Computed values

| formula | symmetry | theory | calculated band-gap energy [eV] | lab value |
|---|---|---|---|---|
| YBi₂O₄Cl | P4/mmm | hybrid DFT (HSE06) | 2.4 | optical gap 2.5 eV (from a Tauc plot that assumes an indirect gap, at an unstated temperature, by diffuse reflectance, on a powder) |
| Sc₆AgGa₅ | Cmmm | DFT (r2SCAN) | 0.0 | - |
| Tl2Ca3Br8 | C2/m | hybrid DFT (HSE06) | 5.0 | - |
| Ni5Rh2Pt2 | C2/m | DFT (r2SCAN) | 0.0 | - |